Within LDA, WMoO6 [P4cc] is found to have a calculated band gap of 0.60 eV.
alpha-PbO2-type stannic oxide [Pbcn] was studied in HSE06, where its calculated band gap equals 2.54 eV. Experiment gives SnO2 (Pbcn) a band gap of 3.74 eV (film, optical transmission).
the (100) monoclinic InGaO3 surface (19.1 Å thick) was studied in r2SCANh, where its calculated band gap equals 3.25 eV. In experiments on bulk InGaO3 (β-Ga2O3 type, C2/m), the band gap is 3.3 eV (approximate).
Mg4ZnCdO6 [C2/m] was studied in HSE06@PBE, where its calculated band gap equals 3.92 eV.